Q: What does DFT (PBEsol) give for FMgO5PTi (space group P2_12_12_1) (compare: mixture)?
A: The GGA-PBEsol bandgap E_g is 2.96 eV.

Task: estimate the r2SCAN+rVV10 result for F6Tl2Zr (space group P-3m1) (gap: HSE06, wavelength: 180, thickness: 500).
Answer: calculated E_P at the smallest direct gap 4.86 eV

Q: What does DFT (PBEsol) give for Ca2GaLi (space group Fm-3m)?
A: The net magnetization is 0.0 μB/atom.

Q: What does r2SCAN+rVV10 give for Ba2Br8In3K (space group P1)?
A: The formation energy with respect to competing phases is 30 meV per atom.

Q: What does DFT (PBEsol) give for LaPt (space group Cmcm)?
A: The phonon-limited electrical resistivity at 300 K in the lowest-resistivity direction is 11.79 μΩ·cm, the electrical resistivity anisotropy ratio (max/min) is 1.86, the phonon contribution to the electrical resistivity at 77 K (Ziman formula) is 3.40 μΩ·cm, the temperature coefficient of the phonon-limited resistivity at 300 K is 0.34 % per K, the electron momentum relaxation time at 300 K (Drude model) is 10.8 fs and the ħω_p (PBEsol) is 5.36 eV.

Task: estimate the r2SCAN+rVV10 result for Mo2O8RbSb (space group C2/c).
Answer: enthalpy of formation -2.0 eV/atom

Q: What does self-consistent phonons (a learned potential corrected by PBEsol, on DFT's structure as the potential relaxed it when warm) give for CsP3Zn4 (space group P4/mmm)?
A: The V(300 K) from SCPH with a PBEsol-corrected MLIP is 21.05 Å^3/atom and the degree of anharmonicity σ at 300 K from SCPH, as relaxed with a machine-learning potential corrected to PBEsol is 0.32.
As measured, it has a volume of 21.56 Å³/atom (200 K, diffraction).

Q: What does r2SCAN+rVV10 give for ZnTe (space group Pm-3m)?
A: The ρ is 7.16 g/cm3, the formation energy with respect to competing phases is 799 meV per atom, the energy of cohesion is 1.83 eV/atom and the DOS at the Fermi level is 0.56 per eV per atom.
Experimentally, ZnTe (F-43m) has a density of 5.54 g/cm³ (286 K) and a cohesive energy of 106.3 kcal/mol.

Task: estimate the hybrid DFT (HSE06) result for CsRbCl2 (space group P4/mmm).
Answer: calculated smallest direct band-gap energy E_g,dir 6.63 eV

Q: What does derived from G₀W₀@r2SCAN give for AlO3Sn (space group P-31m)?
A: The calculated electronic energy gap E_g in the G0W0 approximation is 4.42 eV.

Task: estimate the DFT (r2SCAN) result for CsNb2HO5 (space group Pna21) (no spin).
Answer: ρ 4.64 g/cm3 and energy of cohesion 5.78 eV/atom

Task: estimate the Boltzmann equation in r2SCAN result for BeF4LiNa (space group R-3) (temperature: 300).
Answer: mean relative phonon linewidth at 300 K (BTE, r2SCAN) 8.3 %

Q: What does DFT (r2SCAN) give for chalcopyrite magnesium germanium phosphide?
A: The enthalpy of formation is -0.4 eV/atom.

Q: What does r2SCAN+rVV10 give for LiB2CN (space group Pmma)?
A: The ρ is 2.13 g/cm3 and the energy of cohesion is 6.12 eV/atom.

Task: estimate the r2SCAN+rVV10, averaged at 300 K result for Cs2AgSbI6 (cesium silver antimony iodide) (space group I4/m).
Answer: direction-averaged hole mass 0.35 m_0

Q: What does DFT (r2SCAN) give for ClNbO4 (space group P2_1)?
A: The electronic dielectric constant is 4.54.

Q: What does r2SCAN+rVV10 give for O5TeW (space group Cc)?
A: The volume is 14 Å^3/atom.

Q: What does r2SCAN+rVV10 give for BiNaSe2 (space group I4_1/amd) (remark: without LO-TO splitting)?
A: The maximum zone-center phonon frequency (no LO-TO splitting) is 192 cm⁻¹.

Q: What does hybrid DFT (HSE06) give for TlScTe2 (space group I4/mcm)?
A: The calculated smallest direct band-gap energy E_g,dir is 1.79 eV.

Q: What does PBEsol, Reuss's bound at 300 K give for HoBi (holmium bismuthide) (space group Fm-3m)?
A: The bulk modulus in the Reuss approximation at 300 K calculated with the PBEsol functional is 58.8 GPa.

Q: What does DFT (LDA) give for SrNi3Ge2 (space group P63/mmc)?
A: The ρ is 7.20 g/cm3 and the DOS at the Fermi level is 0.45 per eV per atom.

Q: What does hybrid DFT (HSE06) give for Ag2BiNaO4 (space group P2/c)?
A: The calculated bandgap is 0.9 eV.

Task: estimate the hybrid DFT (HSE06) result for stannite Cu2GeHgS4.
Answer: volume 20 Å^3/atom
Experiment gives it a volume of 19.84 Å³/atom (diffraction).

Task: estimate the r2SCAN+rVV10 result for Ag6Sr5Te2 (space group P-3m1).
Answer: volume 30 Å^3/atom

Task: estimate the G₀W₀@r2SCAN (with r2SCAN's spin-orbit coupling added) result for CsAlH4 (space group I41/amd).
Answer: calculated lowest direct energy gap at the G0W0 level including spin–orbit interaction 7.27 eV and calculated G0W0+SOC direct–fundamental gap difference 0.15 eV

Task: estimate the r2SCAN+rVV10 result for double perovskite cesium sodium scandium chloride.
Answer: maximum phonon frequency ω_max at the Gamma point (no NAC) 304 cm⁻¹, position of the strongest Raman peak between 120 and 400 cm⁻¹ 147 cm⁻¹, dS/dΩ of the strongest Raman line within 120–400 cm⁻¹ 115.0 10⁻⁹ per cm and steradian, total Raman efficiency S_tot in the 120–400 cm⁻¹ window without LO lines 171.6 10⁻⁹ per cm and steradian and area of the most intense Raman band in the 120–400 cm⁻¹ range as a percentage of the full-spectrum area 61 %
Experiment gives Cs2NaScCl6 (Fm-3m) a highest zone-centre phonon of 294 cm⁻¹ (Raman spectroscopy).

Q: What does hybrid DFT (HSE06) give for Li3NbS4 (space group P-43m)?
A: The calculated bandgap is 3.8 eV.

Q: What does DFT (r2SCAN) give for ClFHTl (space group Ima2)?
A: The net magnetization is 0.0 μB/atom.

Task: estimate the DFT (r2SCAN) result for GeP2 (space group Pmc21).
Answer: rigidity modulus 14.7 GPa and elastic modulus 35.7 GPa

Task: estimate the DFT (r2SCAN) result for AgLi4Pd3 (space group P-6m2).
Answer: room-temperature resistivity 4 μΩ·cm

Task: estimate the DFT (r2SCAN) result for Bi2S2IBr (space group Pmc21).
Answer: largest principal effective mass of holes 2.53 m_0, vertical energy spacing from the valence band edge to the next band below 0.04 eV, smallest vertical gap to the next band up among states near the conduction band edge 0.00 eV, closest approach in energy of the top valence band to the next lower band around the VBM 0.00 eV and limited electron density-of-states effective mass (r2SCAN) 1.28 m_0

Task: estimate the hybrid DFT (HSE06) result for GaSiS (space group R-3m).
Answer: calculated bandgap 1.9 eV